{"formula": "Ruddlesden-Popper strontium orthotitanate", "sg": "I4/mmm", "xc": "r2SCAN+D3(BJ)-ATM", "orientationally averaged electronic relative permittivity ε_r,∞": 4.553, "orientationally averaged refractive index in the long-wavelength limit": 2.134, "n_e − n_o": -0.052, "experiment": "electronic permittivity 4.5 (powder, infrared reflectivity fit)"}
{"formula": "PdCo3Si4", "sg": "R3", "xc": "r2SCAN+rVV10", "remark": "doubtful: it includes the strain energy of another functional's geometry", "E_f [eV per atom]": -0.41}
{"formula": "Nb4Ti3Mo2", "sg": "P-3m1", "case": "on the lattice of Nb4W3Mo2", "xc": "DFT (LDA)", "average DOS within approximately ±0.2 eV of the Fermi level [states/eV per atom]": 1.470}
{"formula": "CaSrSTe", "sg": "R3m", "xc": "DFT (r2SCAN)", "lowest zone-center optical phonon frequency (negative if imaginary) [cm^-1]": 104.9, "orientationally averaged electronic relative permittivity ε_r,∞": 5.151, "orientationally averaged refractive index in the long-wavelength limit": 2.269, "n_e − n_o": -0.023}
{"formula": "K3NaC4N4", "sg": "Pm", "xc": "DFT (r2SCAN)", "density ρ [g/cm3]": 0.947, "⟨d_NN⟩ [Å]": 1.675, "a-axis lattice constant [Å]": 8.969, "b [Å]": 4.733, "cell length c [Å]": 10.10, "β angle of the conventional unit cell [degrees]": 92.86}
{"formula": "Ru2C", "sg": "Pnnm", "xc": "DFT (PBEsol)", "E_f [eV per atom]": 0.28}
{"formula": "HgAlGaSe2", "sg": "C2/m", "xc": "DFT (r2SCAN)", "E_f [eV per atom]": -0.60}
{"formula": "Li2Ga", "sg": "Cmcm", "case": "under uniaxial strain of -1% in the [010] direction", "xc": "DFT (r2SCAN)", "maximum distance from Ga to its first-shell neighbors [Å]": 3.133, "mean transverse strain ε_trans [%]": 0.188}
{"formula": "BaLa2Ir", "sg": "R3m", "xc": "MACE-MPA-0 (machine-learned potential)", "C44 [GPa]": 7.67, "Hill-averaged Poisson ratio": 0.289, "v_L (polycrystal) [km s⁻¹]": 2.434, "v_t (polycrystal) [km s⁻¹]": 1.325, "Debye temperature Θ_D from the average sound velocity [K]": 127.8}
{"formula": "NaAg4Br5", "sg": "I4/mmm", "xc": "hybrid DFT (HSE06)", "calculated E_g^dir [eV]": 3.594}
{"formula": "Y2Ag2Te", "sg": "P-6m2", "xc": "DFT (r2SCAN)", "average DOS within approximately ±0.2 eV of the Fermi level [states/eV per atom]": 0.917, "Hill shear modulus [GPa]": 8.08, "polycrystalline Young's modulus (Hill) [GPa]": 23.27, "C11 [GPa]": 91.88, "C12 [GPa]": 67.90, "C13 [GPa]": 51.42}
{"formula": "Ru3AlNi2", "sg": "P3m1", "xc": "DFT (r2SCAN)", "C44 [GPa]": 103.1, "Hill-averaged Poisson ratio": 0.289, "v_L (polycrystal) [km s⁻¹]": 6.477, "v_t (polycrystal) [km s⁻¹]": 3.530, "Debye temperature Θ_D from the average sound velocity [K]": 502.9}
{"formula": "BaSn2N2", "sg": "R-3m", "xc": "rev-vdW-DF2", "K_0 [GPa]": 51}
{"formula": "Sr3CaZn2", "sg": "P4/mmm", "xc": "BEEF-vdW", "E_f [eV per atom]": -0.16}
{"formula": "W2IrNi", "sg": "Pmm2", "xc": "DFT (PBEsol)", "remark": "doubtful: differences from other cells or methods may come from unequal k-meshes, smearings or other settings", "lowest zone-center optical phonon frequency (negative if imaginary) [cm^-1]": 94.51}
{"formula": "In2Al3As2Sb3", "sg": "R3m", "xc": "DFT (PBEsol)", "E_f [eV per atom]": -0.15}
{"formula": "VPd2Cu", "sg": "P4/mmm", "xc": "DFT (r2SCAN)", "Debye temperature Θ_D from the average sound velocity [K]": 379.5}
{"formula": "MgSn5", "sg": "Cmmm", "xc": "PET-OMat-S (machine-learned potential)", "lowest zone-center optical phonon frequency (negative if imaginary) [cm^-1]": 12.33}
{"formula": "In6PAs4Sb", "sg": "Pmm2", "xc": "PET-OMAD-S (machine-learned potential)", "average volume per atom [Å³/atom]": 28.7}
{"formula": "In4Sn", "sg": "C2/m", "xc": "AM05", "average volume per atom [Å³/atom]": 25.9}
{"formula": "YAuInAl4", "sg": "P4/mmm", "xc": "SevenNet-l3i5 (machine-learned potential)", "K_0 [GPa]": 79}
{"formula": "alpha-cadmium sulphate", "sg": "Pmn21", "case": "at 2 GPa", "xc": "PET-OMAD-S (machine-learned potential)", "Hill shear modulus [GPa]": 28.87, "polycrystalline Young's modulus (Hill) [GPa]": 77.07, "Hill-averaged Poisson ratio": 0.335, "v_L (polycrystal) [km s⁻¹]": 4.902, "v_t (polycrystal) [km s⁻¹]": 2.442, "Debye temperature Θ_D from the average sound velocity [K]": 357.1}
{"formula": "La2ZnTiO6 (lanthanum zinc titanate)", "sg": "R-3", "xc": "RS-DDH", "calculated E_g^dir [eV]": 5.121, "experiment": "La2ZnTiO6 (P21/c): band gap 3.9 eV (powder, diffuse reflectance)"}
{"formula": "Zr2SSe2Te", "sg": "Pm", "xc": "BEEF-vdW", "E_f [eV per atom]": -1.29}
{"formula": "Ag4S3O3", "sg": "P1", "xc": "DFT (r2SCAN)", "remark": "doubtful: the cell and its end members may not have kept one structure", "enthalpy of mixing ΔH_mix from the Fdd2 end members Ag2O3 and Ag2S3 [meV/atom]": 46.59}
{"formula": "Ag2MgSiO4", "sg": "I-42m", "xc": "r2SCAN+rVV10", "electron band mass [m₀]": 0.36}
{"formula": "Al2In2N2PAs", "sg": "Pmm2", "case": "+2% biaxial strain in the (100) plane", "xc": "DFT (PBEsol)", "lowest zone-center optical phonon frequency (negative if imaginary) [cm^-1]": 82.17}
{"formula": "Rh2CdHg3", "sg": "Cmmm", "case": "under uniaxial strain of +1.5% in the [010] direction", "xc": "HISS+SOC", "average volume per atom [Å³/atom]": 17.7}
{"formula": "NbSnS2Se2", "sg": "P-6m2", "case": "at 1 GPa", "xc": "DFT (LDA)", "remark": "without LO-TO splitting", "highest phonon wavenumber at q = 0 (without LO–TO splitting) [cm^-1]": 369}
{"formula": "Zn5S3SeTe", "sg": "R3m", "xc": "hybrid DFT (HSE06)", "calculated bandgap energy [eV]": 1.18}
{"formula": "InAl3PAs3", "sg": "Pmm2", "xc": "hybrid DFT (HSE06)", "calculated bandgap energy [eV]": 1.95}
{"formula": "Sn2GeSi9", "sg": "P3m1", "case": "-1.2% uniaxial strain along [0001]", "xc": "DFT (PBEsol)", "average DOS within approximately ±0.4 eV of the Fermi level [states/eV per atom]": 0.126, "strain energy [meV/atom]": 1.543, "uniaxial stress σ (positive in tension) [GPa]": -1.935}